Simulation summary

TiAlO₃ in R3̄, #148 was studied in DFT (PBEsol), where its V/N equals 9.5 Å^3/atom. CaAl2Ge2O8 in P-3 was studied in DFT (PBEsol), where its V/N equals 13.7 Å^3/atom. Within MS-PBEl, BaCaIr2N2 in P-4m2 is found to have a V/N of 18.9 Å^3/atom. Within HISS, YMgB₄ in P6/mmm, #191 (1 + 1 superlattice) is found to have a V/N of 10.7 Å^3/atom. Within PET-OMat-S (machine-learned potential), LiSrAs in P6₃/mmc, #194 is found to have a V/N of 24.0 Å^3/atom. In the lab, LiSrAs (Pnma) shows a volume of 23.13 Å³/atom (295 K, diffraction). Within DFT (PBEsol), Ag₂Ga₂GeO₆ in C2/m, #12 (at 9 GPa) is found to have a V/N of 11.6 Å^3/atom. Within DFT (r2SCAN), orthorhombic FeS₂ (at 8 GPa) is found to have a V/N of 12.9 Å^3/atom. As measured, FeS2 (Pnnm) at ambient pressure has a volume of 13.61 Å³/atom (diffraction). Li₂H₄O₂BrI in Pmm2, #25 (+1% uniaxial strain along [001]) was studied in DFT (r2SCAN), where its V/N equals 14.3 Å^3/atom.